Calculated properties

compound & space group & case & measured & method & calculated band gap [eV] \\
\hline
MgCdHgSe$_{3}$ & Imm2 & - & - & r²SCAN0 & 2.3 \\
GeSi2C3 & Cm & +2% biaxial strain in the (001) plane & - & r2SCAN & 1.0 \\
In$_{3}$Zn & Pm-3m & - & - & HSE06 & 0.0 \\
HfSc$_{3}$Ir$_{2}$ & Fmm2 & - & - & HSE06 & 0.0 \\
Pt$_{2}$CuAl$_{2}$ & P3m1 & in the unit cell of Ni$_{2}$CuAl$_{2}$ & - & LDA & 0.0 \\
rhombohedral perovskite CsGeBr$_{3}$ & - & - & - & SOGGA & 0.2 \\
ordered Mg$_{0.75}$Hg$_{0.25}$Te & P-43m & +1.5% uniaxial strain parallel to [001] & - & HSE06 & 1.9 \\
BeZn$_{4}$S$_{3}$Te$_{2}$ & R3m & - & - & HSE06 & 1.4 \\
WTaCu2 & P-6m2 & - & - & HSE06 & 0.0 \\
BaCuBSe$_{3}$ & C2/m & at 4 GPa & - & DD-r²SCANH & 1.7 \\
BaSrAgGe & R3m & - & - & HSE06 & 0.0 \\
GaAl$_{2}$N$_{3}$ & I-4m2 & uniaxial [001] strain of -4.5%, laterally clamped & GaAl2N3 (alloy, P63mc): band gap 4.87 eV (film, optical transmittance and reflectance) & rMGGAC & 4.0 \\
GeSSe & Cc & - & - & HSE12s & 3.1 \\
ZnSnP$_{2}$ & P-4m2 & under biaxial strain of -0.8% in the (001) plane & unstrained ZnSnP2 (I-42d): band gap 1.45 eV (298 K) & CAM-B3LYP & 3.9 \\
Cs$_{2}$SrF$_{4}$ & I4/mmm & under biaxial strain of +1% in the (001) plane & - & HISS+SOC & 8.6 \\
Hf2NbInC & P4/mmm & - & - & SCAN & 0.0 \\